We ran PBE on LiCl (P63/mmc) and found that its mean atomic volume is 18 Å^3/atom. Measurements on LiCl (Fm-3m) find a volume of 17.00 Å³/atom (diffraction). We ran PBEsol+D3(BJ) on Mg$_5$ZnO$_6$ (#65) (pressure: 12 GPa) and found that its mean atomic volume is 9 Å^3/atom. When YGaAl$_2$O$_6$ (#155) (25% unlike-species pairs, R3 ordering) is calculated with PBE, the mean atomic volume is 11 Å^3/atom. When ordered Zr$_{0.125}$Ti$_{0.875}$N (#12) is calculated with PBEsol, the mean atomic volume is 10 Å^3/atom. When ordered Ge$_{0.25}$Si$_{0.75}$O$_2$ (#5) (-1% equibiaxial strain in (100)) is calculated with rigid-ion Morse (force field), the mean atomic volume is 14 Å^3/atom. When SiPdGe (#129) is calculated with PET-OMAD-S (machine-learned potential), the mean atomic volume is 16 Å^3/atom. We ran PET-OMat-S (machine-learned potential) on Ti2TaNi2Al11 (P4mm) and found that its mean atomic volume is 15 Å^3/atom. We ran r2SCAN+D3(BJ) on NbMoS$_3$Se (#156) (pressure: 0.5 GPa) and found that its mean atomic volume is 19 Å^3/atom. When ordered Sn$_{1.5}$Ge$_{1.5}$As$_4$ (#146) (-1% uniaxial strain parallel to [0001]) is calculated with r2SCAN, the mean atomic volume is 25 Å^3/atom. When La$_2$MgO$_4$ (#139) is calculated with CHGNet 0.3.0 (machine-learned potential), the mean atomic volume is 15 Å^3/atom. When HgCd$_2$S$_2$Se (#156) is calculated with PET-OMat-S (machine-learned potential), the mean atomic volume is 28 Å^3/atom. We ran PET-MAD-S 1.6 (machine-learned potential) on NaLiFe$_2$P$_2$ (#99) (-0.5% equibiaxial strain in (001)) and found that its mean atomic volume is 15 Å^3/atom.